GdAuIn (P-62m): calculated and measured properties

Lattice constant c
- calculated, DFT-PBE: 4.089 Å
- measured: 3.991 Å (diffraction)
- measured: 3.98 Å (Fe2P type, X-ray powder diffraction)
- measured: 3.978 Å (diffraction)

Lattice constant a
- calculated, DFT-PBE: 7.78 Å
- measured: 7.698 Å (diffraction)
- measured: 7.693 Å (Fe2P type, X-ray powder diffraction)
- measured: 7.7 Å (Fe2P type, X-ray powder diffraction)

Volume
- calculated, DFT-PBE: 23.82 Å³/atom
- calculated, CHGNet 0.3.0 (machine-learned potential): 23.93 Å³/atom
- calculated, DFT-r2SCAN: 23.28 Å³/atom
- calculated, PET-OMat-S (machine-learned potential): 23.97 Å³/atom
- measured: 22.71 Å³/atom (diffraction)
- measured: 22.73 Å³/atom (diffraction)